DFT results

AlGa5N4P2 [P3, #143] by WC => computed largest energy gap near the Fermi level 0.450 eV, computed E_LUMO − E_HOMO 0.450 eV
4H-SiC [P6_3mc, #186], Si-site Fe (Fe_Si) (site 2 of 2), 1 in 16 by HSE06 hybrid DFT => computed largest energy gap near the Fermi level 2.352 eV, computed E_LUMO − E_HOMO 2.352 eV [experiment: undoped SiC (4H polytype, P63mc): band gap = 3.26 eV]
SnBePAs [I2_12_12_1, #24], Sn-site Ga (Ga_Sn), 1 in 8 by r²SCAN+D3(BJ)-ATM => computed largest energy gap near the Fermi level 0.957 eV, computed E_LUMO − E_HOMO 0.000 eV
La2OS2 [Ibam] by r2SCAN meta-GGA => computed largest energy gap near the Fermi level 1.447 eV, computed E_LUMO − E_HOMO 1.447 eV
AcNa2RbI6 [R3, #146], Ac-site Ti (Ti_Ac), 1 in 4 by HSE06 hybrid DFT (remark: doubtful) => computed largest energy gap near the Fermi level 2.592 eV
Al7P4As3 [Cm, #8], neutral Al vacancy (V_Al) (site 1 of 7), 42-atom cell by HSE06 hybrid DFT => computed largest energy gap near the Fermi level 0.866 eV, computed E_LUMO − E_HOMO 0.655 eV, net μ_spin per cell 3 Bohr magnetons, maximum spin magnetic moment on a single atom 0.395 Bohr magnetons
SrWO4 [C2/c], Zr substituting for Sr, 1 in 4 by RS-DDH (remark: doubtful: the moment doesn't fit the electron count, so bands are partly filled on this k-mesh) => computed largest energy gap near the Fermi level 3.084 eV, computed E_LUMO − E_HOMO 0.000 eV, net μ_spin per cell 1 Bohr magnetons, maximum spin magnetic moment on a single atom 0.725 Bohr magnetons
Ga6PAs3Sb2 [C222] by SCAN => computed largest energy gap near the Fermi level 0.326 eV, computed E_LUMO − E_HOMO 0.326 eV
AlGa6InN8 [F-43m, #216], neutral Ga vacancy (V_Ga), 32-atom cell by RS-DDH (remark: doubtful: the moment doesn't fit the electron count, so bands are partly filled on this k-mesh) => computed largest energy gap near the Fermi level 0.949 eV, computed E_LUMO − E_HOMO 0.000 eV, net μ_spin per cell 0.500 Bohr magnetons, maximum spin magnetic moment on a single atom 0.447 Bohr magnetons
Mg2Ag4Ga2OF13 [Pm], middle pair by PBE0 => computed largest energy gap near the Fermi level 1.812 eV, computed E_LUMO − E_HOMO 1.612 eV, net μ_spin per cell 2 Bohr magnetons, maximum spin magnetic moment on a single atom 0.507 Bohr magnetons
Ni3Cs2S4 [P6_3/mmc, #194], S-site Br (Br_S) (site 1 of 2), 1 in 16 by HSE06 hybrid DFT => computed largest energy gap near the Fermi level 0.818 eV, computed E_LUMO − E_HOMO 0.000 eV, net μ_spin per cell 1 Bohr magnetons, maximum spin magnetic moment on a single atom 0.394 Bohr magnetons
ZrV2MgO6 [R3, #146] by HISS (remark: doubtful) => computed largest energy gap near the Fermi level 3.671 eV
Hg3Zn5SSe7 [Pm] by DFT (PBEsol) => computed largest energy gap near the Fermi level 0.205 eV, computed E_LUMO − E_HOMO 0.205 eV
α-AlNa3F6, Al-site In (In_Al), 1 in 4 by r2SCAN meta-GGA => computed largest energy gap near the Fermi level 6.981 eV, computed E_LUMO − E_HOMO 6.981 eV
ZrTl2Br6 [R-3, #148] by r²SCAN+rVV10 => computed largest energy gap near the Fermi level 2.882 eV, computed E_LUMO − E_HOMO 2.882 eV
Ti3Cu2O8 [C2/m, #12], neutral Ti vacancy (V_Ti) (site 2 of 2), 26-atom cell by GAM (remark: not the ground state; doubtful: the moment doesn't fit the electron count, so bands are partly filled on this k-mesh) => computed largest energy gap near the Fermi level 1.641 eV, computed E_LUMO − E_HOMO 0.000 eV
GeBi2Se4 [R-3m, #166], Bi-site Ti (Ti_Bi), 1 in 8 by RS-DDH => computed largest energy gap near the Fermi level 0.364 eV, computed E_LUMO − E_HOMO 0.233 eV, net μ_spin per cell 1 Bohr magnetons, maximum spin magnetic moment on a single atom 0.887 Bohr magnetons
CdYbNa2Sb2 [Pmc2_1, #26] by PBEsol0 => computed largest energy gap near the Fermi level 1.421 eV, computed E_LUMO − E_HOMO 1.421 eV
AsNbO4 [Pc, #7], O-site Cl (Cl_O) (site 3 of 4), 1 in 16 by HSE06 hybrid DFT => computed largest energy gap near the Fermi level 1.710 eV, computed E_LUMO − E_HOMO 1.710 eV, net μ_spin per cell 1 Bohr magnetons, maximum spin magnetic moment on a single atom 0.486 Bohr magnetons
CdPb5S3Se3 [Pmm2, #25], S-site I (I_S) (site 1 of 3), 1 in 6 by HSE06 hybrid DFT => computed largest energy gap near the Fermi level 0.912 eV, computed E_LUMO − E_HOMO 0.000 eV
cubic BaZrO3 [Pm-3m], P substituting for O, 1 in 24 by HSE06 hybrid DFT => computed largest energy gap near the Fermi level 1.385 eV, computed E_LUMO − E_HOMO 1.366 eV, net μ_spin per cell 1 Bohr magnetons, maximum spin magnetic moment on a single atom 0.330 Bohr magnetons [experiment: undoped BaZrO3 (cubic perovskite, Pm-3m): band gap = 5.3 eV]
CuC4N2H4Cl2, Cu-site Hg (Hg_Cu) in a sheet, 1 in 4 by HSE06 hybrid DFT => computed largest energy gap near the Fermi level 2.830 eV, computed E_LUMO − E_HOMO 2.830 eV
SiO2 [C2/c, #15], Si-site Cu (Cu_Si) (site 1 of 2), 1 in 12 by r²SCANh => computed largest energy gap near the Fermi level 4.917 eV, computed E_LUMO − E_HOMO 1.724 eV, net μ_spin per cell 3 Bohr magnetons, maximum spin magnetic moment on a single atom 1.176 Bohr magnetons [experiment: undoped SiO2 (phase not stated): band gap = 9.0 eV (indirect)]
CdLi2SiS4 [I-4, #82], Si-site vanadium, 1 in 4 by HISS (remark: doubtful) => computed largest energy gap near the Fermi level 2.717 eV [experiment: undoped CdLi2SiS4 (orthorhombic, Pmn21): band gap = 3.76 eV]